Formula	Symmetry	Case	lab value	Functional	Remark	Volume [Å³/atom]
zinc-blende GeC	-	(110) plane strained biaxially by -0.75%	-	PET-OMAD-S (machine-learned potential)	-	11.7
Y2O2Se	P-3m1	-	-	GGA-PBEsol	-	16.9
intermetallic Fe2Mn	I4/mmm	-	-	GGA-PBEsol	doubtful	10.4
strontium nickel germanide SrNi2Ge2	I4/mmm	under 3 GPa	-	SevenNet-0 (machine-learned potential)	-	17.3
NiGe	F-43m	-	NiGe (Pnma): volume 13.40 Å³/atom (diffraction)	MACE-MPA-0 (machine-learned potential)	-	19.3
intermetallic Co3Pt2Ni3	P4mm	-	-	EAM (force field)	-	11.6
inverse perovskite Ti3InC	-	-	-	MACE-MPA-0 (machine-learned potential)	-	15.1
ordered In0.25Ga0.25Sc0.5N	P3m1	P3m1 ordering, 10% unlike pairs	-	MACE-MPA-0 (machine-learned potential)	-	14.2
Hf2Ti2CN3	Cm	(001) plane strained biaxially by +0.8%	-	r²SCAN	-	10.9
hafnium niobium oxide Hf2NbO6	P-3m1	-	-	r²SCAN	-	10.5
dhcp Al	P63/mmc	started as P63/mmc	Al (Fm-3m): volume 16.60 Å³/atom (diffraction)	revPBE+D3(BJ)	-	15.1
B2 LuIr	-	(001) plane strained biaxially by -0.5%	unstrained LuIr (Pm-3m): volume 18.50 Å³/atom (diffraction)	GGA-PBEsol	-	18.1